First-principles data

- MoGeO4 (Cmmm): DFT (PBE) density of states within about 0.4 eV of the Fermi level 0.319 states/eV per atom, largest spin moment on one atom 0.983 μB
- hexagonal intermetallic AgIn (P-6m2, No. 187), +1.5% uniaxial strain parallel to [11-20]: DFT (PBE) lattice constant a 3.244 Å, lattice constant c 4.673 Å, density 8.593 g/cm³, mean distance to the nearest neighbour 2.994 Å, shortest distance from Ag to its first shell of neighbours 2.994 Å, longest distance from Ag to its first shell of neighbours 3.296 Å
- BiSbSeTe2 (R3m), +1.5% biaxial strain in the (0001) plane: GW (G0W0@PBEsol) (remark: doubtful: the gap is so narrow that the bands may be crossed or inverted) calculated smallest direct gap 0.036 eV
- tetragonal intermetallic FePd6Au (P4/mmm, No. 123): DFT (PBE) density of states within about 0.2 eV of the Fermi level 0.940 states/eV per atom, spin polarisation near the Fermi level -38.43 %, largest spin moment on one atom 3.373 μB
- NbW6 (Fmmm): DFT (PBE) volume 16.4 Å³/atom
- orthorhombic intermetallic Au4In3Sn (Pmm2, No. 25), biaxially strained by +3% in the (010) plane, cell otherwise fixed: revTPSS calculated band gap 0.00 eV
- tetragonal platinum digermanide (I4/mmm, No. 139): PET-OMAD-S (machine-learned potential) volume 16.7 Å³/atom; vs measured: PtGe2 (Pnnm): volume = 17.39 Å³/atom (diffraction)
- orthorhombic mercury chromium oxide (HgCrO2) (Pnma, No. 62): PBE+U net moment 0.00 μB/atom